Simulation summary

When CaLaScO4 (I4mm) is calculated with SevenNet-l3i5+D3(BJ) (machine-learned potential), the volume is 14.8 Å³ per atom.
When CsCl-type LuAu is calculated with DFT-r2SCAN, the density of states within about 0.2 eV of the Fermi level is 0.457 states/eV per atom and the mean Fermi velocity is 7.826 10⁵ m/s.
We ran SevenNet-l3i5 (machine-learned potential) on Mn2InB2 (No. 65) and found that its volume is 10.7 Å³ per atom.
When a sheet of PbSnAs2 is calculated with PET-OMat-S (machine-learned potential), the mean in-plane Young's modulus of the sheet is 46.82 N/m.
We ran DFT-PBEsol on Ca2ScNbO6 (No. 123) and found that its computed band gap is 1.37 eV.
When Heusler MnNi2Ge (+3% uniaxial strain parallel to [001]) is calculated with DFT-PBE, the net magnetic moment is 0.95 μB per atom.
When AgCuAl6 (No. 123) (+0.8% equibiaxial strain in (001)) is calculated with PET-OMAD-S (machine-learned potential), the energy relative to the unstrained cell is 0.710 meV/atom and the mean in-plane stress, positive in tension is 0.823 GPa.
We ran LDA+U on cubic double perovskite Ba2FeMoO6 and found that its net magnetic moment is 0.40 μB per atom. As measured, it has a saturation moment per atom of 0.372 μB (polycrystal, 10 K, SQUID magnetometry).